Simulation summary

YScN2 in No. 123 / DFT (PBEsol) / density: 5.232 g/cm³ / mean distance to the nearest neighbour: 2.337 Å / lattice constant a: 3.315 Å / lattice constant c: 4.675 Å / mean distance from the Sc site to its 6 nearest neighbours: 2.342 Å
Ag2WO4 in Fd-3m / DFT (PBEsol) / density: 7.737 g/cm³ / mean distance to the nearest neighbour: 1.983 Å / lattice constant a: 9.268 Å / mean distance from the Ag site to its 6 nearest neighbours: 2.442 Å [expt.: a = 9.335 Å (powder X-ray diffraction); Ag2WO4 (high-temperature, Pnn2): density = 7.88 g/cm³]
ScAlGaN3 in P3m1 / DFT (PBEsol) / density: 5.266 g/cm³ / mean distance to the nearest neighbour: 2.106 Å / lattice constant a: 3.023 Å / lattice constant c: 7.320 Å / mean distance from the Al site to its 6 nearest neighbours: 2.080 Å
fcc iridium in No. 225 / DFT (PBE) / density: 22.09 g/cm³ / mean distance to the nearest neighbour: 2.734 Å / lattice constant a: 3.867 Å / mean distance from the Ir site to its 12 nearest neighbours: 2.734 Å [expt.: density = 22.5 g/cm³ (fcc, 293 K), a = 3.839 Å (fcc, synthetic)]
BaMgSn2O6 in P4/mmm / r2SCAN meta-GGA / density: 6.150 g/cm³ / mean distance to the nearest neighbour: 2.191 Å / lattice constant a: 5.751 Å / lattice constant c: 4.041 Å / mean distance from the Mg site to its 12 nearest neighbours: 2.834 Å
Cu2Au in No. 164 / DFT (PBEsol) / density: 13.19 g/cm³ / mean distance to the nearest neighbour: 2.549 Å / lattice constant a: 2.738 Å / lattice constant c: 6.285 Å / mean distance from the Cu site to its 12 nearest neighbours: 2.663 Å
MgGe2ZrO5 in P3m1 / r2SCAN+rVV10 / density: 4.163 g/cm³ / mean distance to the nearest neighbour: 2.018 Å / lattice constant a: 3.206 Å / mean distance from the Zr site to its 6 nearest neighbours: 2.095 Å
PtSnRb4Br12 in No. 164 / DFT (PBEsol) / density: 4.336 g/cm³ / mean distance to the nearest neighbour: 2.766 Å / lattice constant a: 7.356 Å / lattice constant c: 13.20 Å / mean distance from the Sn site to its 6 nearest neighbours: 2.615 Å